First-principles data

According to r2SCAN meta-GGA, Cs2ZnSnTe4 [I-42m] has an average electron effective mass of 0.44 m_0.

At the DFT (PBEsol) level, CsK2I2Br [Cmmm] shows a mean clamped-ion dielectric constant of 2.798 and a direction-averaged n(0) of 1.673.

According to HSE03, Ti3Sb(101) [I4/mcm] (slab thickness = 9.3 Å) has a calculated band gap of 0.0 eV. When bulk Ti3Sb (Pm-3n) is measured, the band gap is 0 eV (a metal, no gap).

According to WC, a neutral Tl vacancy in Rb2NaTlF6 [Fm-3m] (40-atom cell) has a calculated maximum gap around the Fermi energy of 3.772 eV.

At the DFT-LDA level, a Zn_{Ga} center in ordered In0.5Ga0.25Al0.25Sb [P-4m2] (1 out of 4) (remark: doubtful: it includes the strain energy of another functional's geometry) shows a substitution energy E_sub of 0.4 eV.

At the GW (G₀W₀@r²SCAN) level, a neutral O vacancy (3-fold site) in Al2O3 [Cm] (30-atom cell) shows a calculated maximum gap around the Fermi energy of 6.617 eV and a calculated energy separation between the highest filled and lowest empty states of 6.617 eV. In the lab, undoped Al2O3 (R-3c) shows a band gap of 8.8 eV.

At the r²SCAN+rVV10 level, a H_{i}^0 center in MnS2 [Pm] (supercell of 24 atoms) shows a DOS within ~0.4 eV of EF of 0.285 states/eV per atom, a spin polarisation in the vicinity of the Fermi level of 17.28 %, a total spin magnetic moment of the cell of 0.796 μ_B and a largest single-site spin moment (m_max) of 3.217 μ_B.

According to HSE06 hybrid DFT, a V_{Nb}^0 center in NbWMo2 [Fm-3m] (supercell of 32 atoms) has a DOS within ~0.4 eV of EF of 0.506 states/eV per atom.

At the r2SCAN meta-GGA level, ordered Cd0.5Hg0.5Te(001) [Pnma] (slab thickness = 6.0 Å) (remark: doubtful: it includes the strain energy of another functional's geometry) shows a surface energy γ of 0.3 J/m^2.

At the DFT-LDA level, an As_{Ta} center in fergusonite LuTaO4 [C2/c] (1 out of 4) (remark: doubtful: it includes the strain energy of another functional's geometry) shows a substitution energy E_sub of 5.7 eV.

According to vdW-DF2, TaV3Ga2C2(11-20) [P3m1] (slab thickness = 7.4 Å) (remark: doubtful: it includes the strain energy of another functional's geometry) has a surface energy γ of 2.1 J/m^2.

At the PET-OMat-S (machine-learned potential) level, Ag4Zn5 [I4/mmm] (remark: without LO-TO splitting) shows a highest Γ-point phonon frequency of 164 cm-1.

At the r²SCAN+SOC level, a Bi_{Rh}^0 center in Ti4RhBi2 [C2/c] (supercell of 28 atoms) shows a DOS within ~0.4 eV of EF of 1.007 states/eV per atom.

According to DFT (PBEsol), Cs2K2HgSb2 [R-3m] (remark: without LO-TO splitting) has a highest Γ-point phonon frequency of 190 cm-1.

According to DFT (PBEsol), TiTaSb(001) [I4/mmm] (slab thickness = 7.1 Å) has a WF of 3.6 eV.

According to SevenNet-0 (machine-learned potential), Ca2Mg3Au2Ga(010) [Cm] (slab thickness = 10.9 Å) has a surface energy γ of 0.6 J/m^2.

According to DFT (PBEsol), Fe4Pt3Pd2 [C2/m] (remark: without LO-TO splitting) has a highest Γ-point phonon frequency of 246 cm-1.

According to r2SCAN meta-GGA, BaNiAuP(101) [P4/nmm] (slab thickness = 7.3 Å) has a surface energy γ of 0.8 J/m^2.

According to DFT (PBEsol), MgZn2V2O8 [C2/m] has a hole conductivity effective mass (directional harmonic mean) of 1.439 m_0, an isotropic shear modulus μ (Hill approximation) of 53.87 GPa, a Hill-averaged Young's modulus of 141.6 GPa, a highest zone-center phonon frequency of the computed cell of 849.1 cm-1, a mixing energy relative to Mg3V2O8 and Zn3V2O8 in the R-3m structure of -2.023 meV/atom and a Hill-averaged Poisson ratio of 0.315.

At the DFT-LDA level, a Sn_{Sc} center in Ra2ScCuO4 [P4/mmm] (1 out of 4) (remark: doubtful: it includes the strain energy of another functional's geometry) shows a substitution energy E_sub of 5.9 eV.

According to TM, a Lu_{Pd} center (site 1 of 2) in D022 TaPd3 [I4/mmm] (1 out of 27) has a DOS within ~0.4 eV of EF of 0.458 states/eV per atom.

According to HSE06 hybrid DFT, Gd substituting for Cd in ilmenite CdSnO3 [R-3] (1 in 8) has a calculated maximum gap around the Fermi energy of 2.709 eV and a calculated energy separation between the highest filled and lowest empty states of 0.000 eV. When undoped CdSnO3 (ilmenite, R-3) is measured, the band gap is 3.07 eV.

At the HSE06 hybrid DFT level, the (010) surface of CdZn3Te4 [Cm] (10.9 Å film) shows an E_vac − E_CBM of 3.3 eV.

At the DFT-LDA level, Ca3Al2O6(101) [I4/mmm] (slab thickness = 3.6 Å) (remark: doubtful: it includes the strain energy of another functional's geometry) shows a surface energy γ of 1.2 J/m^2.